zincblende InP [F-43m] by DFT-LDA -> cell volume per atom 24.8 Å³ per atom; vs observed: volume 25.03 Å³/atom (diffraction)
hexagonal diamond Si [P6$_3$/mmc], -1.5% biaxial strain parallel to (10-10) by GGA-PBE -> cell volume per atom 20.0 Å³ per atom; vs observed: unstrained Si (Fd-3m): volume 20.02 Å³/atom (diffraction)